{"formula": "scandium(III) sulfide", "case": "F incorporated on the S sublattice (F(S)) (3-fold site) in a sheet, 1 out of 21", "xc": "HSE06 hybrid DFT", "remark": "doubtful", "E_vac − E_F [eV]": 4.66}
{"formula": "Zn2Au2Ba3As4", "sg": "P-3m1", "case": "neutral vacancy on the Ba sublattice (V(Ba)) (next to 6 As and 6 Au), supercell of 33 atoms", "xc": "r2SCAN meta-GGA", "mean outward NN displacement Δr around the defect [angstrom]": 0.004, "largest host-atom relaxation distance [angstrom]": 0.056}
{"formula": "ZnSrF5", "sg": "C2/c", "xc": "r2SCAN meta-GGA", "remark": "doubtful: the average over energy may be far from the value at the Fermi level itself, and can even change the other way", "DOS near E_F (about ±0.4 eV) [states/eV per atom]": 0.570}
{"formula": "silver aluminate", "sg": "P63/mmc", "case": "Li incorporated on the Ag sublattice (Li(Ag)), 1 out of 8", "expt.": "undoped AgAlO2 (Pna21): band gap = 2.95 eV (powder)", "xc": "DFT (PBEsol)", "calculated largest E_g near the Fermi energy [eV]": 1.736, "calculated occupied-unoccupied gap [eV]": 1.736}
{"formula": "AlSr3O4F", "sg": "I4/mcm", "xc": "optB86b-vdW", "calculated largest E_g near the Fermi energy [eV]": 4.303, "calculated occupied-unoccupied gap [eV]": 4.303}
{"formula": "BiIn2Ag9", "sg": "P4/mmm", "case": "neutral C interstitial defect (C(i)), supercell of 24 atoms", "xc": "HSE12s", "DOS near E_F (about ±0.4 eV) [states/eV per atom]": 0.240}
{"formula": "ordered Sn0.25Si0.25Ge0.5", "sg": "Imm2", "case": "(110) slab, 11.8-Å-thick slab passivated with hydrogen", "xc": "HSE12", "calculated minimum vertical band gap [eV]": 1.992}
{"formula": "Ag2CaGeS4", "sg": "I222", "case": "(100) slab, 6.8 Å slab", "xc": "r2SCAN meta-GGA", "surface formation energy [J/m2]": 0.24}
{"formula": "Cu4La3SbO4S2Se2", "sg": "I4mm", "xc": "B3PW91", "calculated band-gap energy [eV]": 3.04}
{"formula": "VMgI4", "sg": "P2/m", "case": "ultrathin sheet, 2-layer-thick film", "xc": "HSE06+D3", "EA [eV]": 2.79}
{"formula": "HgCsBrI2", "sg": "P21/m", "case": "(100) slab, 7.8 Å slab", "xc": "r2SCAN meta-GGA", "surface formation energy [J/m2]": 0.07}
{"formula": "TiFePt2", "case": "(100) film, about 8 Å thick ({110} on the underlying tetragonal axes), with Mn for the outermost Fe", "xc": "r2SCAN meta-GGA", "remark": "doubtful", "DOS near E_F (about ±0.2 eV) [states/eV per atom]": 0.595, "electron spin polarization in an energy window around E_F [%]": -28.67, "maximum site-projected spin moment [μ_B]": 4.226}
{"formula": "magnesium sesquicarbide", "sg": "C2/m", "case": "Pb incorporated on the Mg sublattice (Pb(Mg)), with 12.5% lead", "xc": "GW (G₀W₀@LDA)", "calculated largest E_g near the Fermi energy [eV]": 1.817, "calculated occupied-unoccupied gap [eV]": 1.817}
{"formula": "Mg2PdAu6", "sg": "C2/m", "xc": "r2SCAN+SOC", "remark": "doubtful: it includes the strain energy of another functional's geometry", "ΔE_f [eV atom⁻¹]": -0.40}
{"formula": "ordered MoS0.5SeTe0.5", "sg": "C2/m", "case": "ultrathin sheet, number of layers: 1", "xc": "rVV10", "remark": "doubtful", "VBM depth below vacuum [eV]": 5.05}
{"formula": "SnCdS2", "sg": "P4/mmm", "case": "neutral vacancy on the Sn sublattice (V(Sn)), supercell of 32 atoms", "xc": "rev-vdW-DF2", "DOS near E_F (about ±0.4 eV) [states/eV per atom]": 0.213}
{"formula": "molybdenum disilicide", "sg": "Pnma", "case": "(001) slab, 8.4 Å slab", "xc": "HSE06 hybrid DFT", "DOS near E_F (about ±0.2 eV) [states/eV per atom]": 0.174}
{"formula": "GaInCa3", "sg": "Cmcm", "case": "(001) slab, 10.5 Å slab", "xc": "HSE06 hybrid DFT", "E_vac − E_F [eV]": 3.12}
{"formula": "Pt3Ti5", "sg": "P-4m2", "case": "Cu incorporated on the Pt sublattice (Cu(Pt)) (12-fold site), 1 out of 12", "xc": "r2SCAN meta-GGA", "substitutional energy [eV]": 2.23}
{"formula": "Zn6Ir3Mg2", "case": "film with its surfaces parallel to the (100) planes, thickness t ≈ 9 Å (ordered-cell indices), In substitution at the outermost Mg sites", "xc": "BEEF-vdW", "E_vac − E_F [eV]": 4.41}
{"formula": "TiV3", "sg": "P4/nmm", "case": "(001) surface, 12.5 Å film", "xc": "vdW-DF-C09", "DOS near E_F (about ±0.2 eV) [states/eV per atom]": 1.589}
{"formula": "Zn2TeSe", "sg": "P4mm", "xc": "rVV10", "G_VRH [GPa]": 15.28, "aggregate Young's modulus Y (VRH) [GPa]": 38.35, "ΔE_mix vs. P4/nmm ZnTe and P4/nmm ZnSe [meV per atom]": 10.33, "Hill-averaged Poisson ratio": 0.255}
{"formula": "Ti2Co2Pd", "sg": "P4/mbm", "case": "(100) surface, 13.5 Å film", "xc": "EAM (force field)", "surface formation energy [J/m2]": 1.58}
{"formula": "gallium trichloride", "case": "ultrathin sheet", "xc": "r2SCAN meta-GGA", "remark": "doubtful: two programs disagree under PBEsol", "EA [eV]": 3.76}
{"formula": "GaFe6", "sg": "R-3m", "xc": "PET-OMat-S (machine-learned potential)", "atomic volume [Å³/atom]": 11.7}
{"formula": "InSc4YN6", "sg": "P3m1", "case": "neutral vacancy on the N sublattice (V(N)) (site 6 of 6), supercell of 36 atoms", "xc": "HSE06 hybrid DFT", "calculated largest E_g near the Fermi energy [eV]": 0.788, "calculated occupied-unoccupied gap [eV]": 0.000}
{"formula": "francium astatide", "sg": "Pm-3m", "case": "(110) slab, 9.9 Å slab", "xc": "DFT (PBEsol)", "EA [eV]": 2.29}
{"formula": "Co4PdNi", "sg": "P3m1", "case": "(11-20) surface, 6.3 Å film", "xc": "DFT (PBEsol)", "magnetic moment per atom [Bohr magnetons per atom]": 1.35}
{"formula": "AlPt3", "sg": "Pm-3m", "case": "Ti incorporated on the Pt sublattice (Ti(Pt)), with 16.7% titanium", "xc": "PBEsol+SOC", "DOS near E_F (about ±0.4 eV) [states/eV per atom]": 0.798}
{"formula": "PtPdRb2O4", "sg": "Pm", "case": "neutral vacancy on the Pt sublattice (V(Pt)), supercell of 32 atoms", "xc": "HSE06 hybrid DFT", "remark": "doubtful: the average over energy may be far from the value at the Fermi level itself, and can even change the other way", "DOS near E_F (about ±0.4 eV) [states/eV per atom]": 0.300}
{"formula": "ordered Zr0.75Ti0.25Rh", "sg": "P4/mmm", "xc": "r2SCAN meta-GGA", "atomic volume [Å³/atom]": 16.9}
{"formula": "CoYSb2", "sg": "P4/nmm", "case": "(100) slab, 8.5 Å slab", "xc": "optB88-vdW", "remark": "doubtful: it includes the strain energy of another functional's geometry", "surface formation energy [J/m2]": 1.07}